Simulation summary

WC run on LuZnNO [P4/mmm] finished: density of electronic states g(E) within roughly 0.2 eV on either side of the Fermi level = 0.025 states/eV per atom
PBEsol run on AlInLa₂ [P4/mmm] finished: density of electronic states g(E) within roughly 0.2 eV on either side of the Fermi level = 0.537 states/eV per atom, average v_F = 3.232 10⁵ m/s, G_VRH = 26.15 GPa, VRH-averaged elastic modulus E = 67.56 GPa, c11 = 69.44 GPa, c12 = 45.67 GPa
OFR2 run on In₂ZnLaCd [I4̄m2] finished: density of electronic states g(E) within roughly 0.2 eV on either side of the Fermi level = 0.276 states/eV per atom
rev-vdW-DF2 run on FeAu2Rh [I-4m2], at 4 GPa finished: density of electronic states g(E) within roughly 0.2 eV on either side of the Fermi level = 0.672 states/eV per atom, average v_F = 3.794 10⁵ m/s, DOS spin polarization near E_F = -38.69 %, largest atomic spin magnetic moment = 3.071 μ_B
vdW-DF-cx run on ZnNbCu4 [F-43m], on the lattice of MgNbCu4 finished: density of electronic states g(E) within roughly 0.2 eV on either side of the Fermi level = 0.880 states/eV per atom
r²SCAN+rVV10 run on BaSrAg4 [Immm] finished: density of electronic states g(E) within roughly 0.2 eV on either side of the Fermi level = 0.353 states/eV per atom
r²SCAN+rVV10 run on Al₂GaCu [Cmcm] finished: density of electronic states g(E) within roughly 0.2 eV on either side of the Fermi level = 0.336 states/eV per atom
r²SCAN+SOC run on Pt₂MoW [P4/mmm] finished: density of electronic states g(E) within roughly 0.2 eV on either side of the Fermi level = 0.739 states/eV per atom, average v_F = 3.125 10⁵ m/s
PBEsol run on Gd2MnCo2 [Immm] (remark: not the ground state) finished: density of electronic states g(E) within roughly 0.2 eV on either side of the Fermi level = 1.114 states/eV per atom, DOS spin polarization near E_F = -18.27 %, G_VRH = 25.32 GPa, VRH-averaged elastic modulus E = 69.74 GPa, largest atomic spin magnetic moment = 6.920 μ_B, Poisson's ratio ν_H in the Hill approximation = 0.377
r²SCAN+SOC run on NbTiCSi [Pmm2] finished: density of electronic states g(E) within roughly 0.2 eV on either side of the Fermi level = 0.557 states/eV per atom
PBEsol run on ZnRu₂V [P4/mmm] finished: density of electronic states g(E) within roughly 0.2 eV on either side of the Fermi level = 0.684 states/eV per atom, average v_F = 3.508 10⁵ m/s, G_VRH = 92.10 GPa, VRH-averaged elastic modulus E = 245.3 GPa, c11 = 370.8 GPa, c12 = 187.7 GPa
HSE06 run on Sc3RuAg2 [P4/mmm] finished: density of electronic states g(E) within roughly 0.2 eV on either side of the Fermi level = 0.509 states/eV per atom, G_VRH = 43.49 GPa, VRH-averaged elastic modulus E = 113.6 GPa, c11 = 178.7 GPa, c12 = 62.41 GPa, c13 = 71.97 GPa
LDA run on AlAuTi [P6̄2m], constrained to the TiIrAl lattice finished: density of electronic states g(E) within roughly 0.2 eV on either side of the Fermi level = 0.907 states/eV per atom
vdW-DF3-opt1 run on BiSn₂Sr [P4/mmm] finished: density of electronic states g(E) within roughly 0.2 eV on either side of the Fermi level = 0.580 states/eV per atom
r²SCAN+rVV10 run on InAg₃ [P6₃/mmc], constrained to the Pd₃In lattice finished: density of electronic states g(E) within roughly 0.2 eV on either side of the Fermi level = 0.256 states/eV per atom
HISS run on MgY2Co2 [Immm], at 1.5 GPa (remark: doubtful: it relaxed to a cell whose proportions differ from the given one's by over 8%) finished: density of electronic states g(E) within roughly 0.2 eV on either side of the Fermi level = 0.387 states/eV per atom
LDA run on AlB2-type chromium diboride [P6/mmm], +2.25% (112̄0) biaxial strain, out-of-plane dimension fixed finished: density of electronic states g(E) within roughly 0.2 eV on either side of the Fermi level = 0.829 states/eV per atom, average v_F = 2.714 10⁵ m/s, DOS spin polarization near E_F = 43.98 %, largest atomic spin magnetic moment = 1.097 μ_B; vs experiment: unstrained CrB2 (hexagonal C32 (AlB2-type), P6/mmm): ordered moment = 0.5 μB (single crystal, for Cr, neutron scattering)
r²SCAN+rVV10 run on Ga₃Ni₄Mn [R3̄m] finished: density of electronic states g(E) within roughly 0.2 eV on either side of the Fermi level = 0.470 states/eV per atom, DOS spin polarization near E_F = -25.60 %, largest atomic spin magnetic moment = 3.778 μ_B
r2SCAN run on Al₂PtMo [P4/mmm] finished: density of electronic states g(E) within roughly 0.2 eV on either side of the Fermi level = 0.698 states/eV per atom, average v_F = 3.068 10⁵ m/s, Drude ħω_p (rms average over x, y and z) = 4.385 eV, ħω_p,ab = 4.757 eV, ω_p ∥ c = 3.524 eV, directionally averaged resistivity–mean free path product = 13.55 10⁻¹⁶ Ω m²
LDA run on VHfCa₂N₄ [P2/m], constrained to the Ca₂HfTaN₄ lattice (remark: doubtful: the cells may be in different spin or electronic states, so their differences needn't come from the stated change) finished: density of electronic states g(E) within roughly 0.2 eV on either side of the Fermi level = 0.449 states/eV per atom
WC run on Cd₃Hg₂ [C2/m] finished: density of electronic states g(E) within roughly 0.2 eV on either side of the Fermi level = 0.298 states/eV per atom
LDA run on BeSr₂P₂ [Cmc2₁] finished: density of electronic states g(E) within roughly 0.2 eV on either side of the Fermi level = 0.089 states/eV per atom
r²SCAN+rVV10 run on Cu3Au-type Ir₃Ti, under 5 GPa pressure finished: density of electronic states g(E) within roughly 0.2 eV on either side of the Fermi level = 0.629 states/eV per atom, average v_F = 5.001 10⁵ m/s
WC run on TaNi2Al [Fm-3m] finished: density of electronic states g(E) within roughly 0.2 eV on either side of the Fermi level = 0.583 states/eV per atom, average v_F = 3.643 10⁵ m/s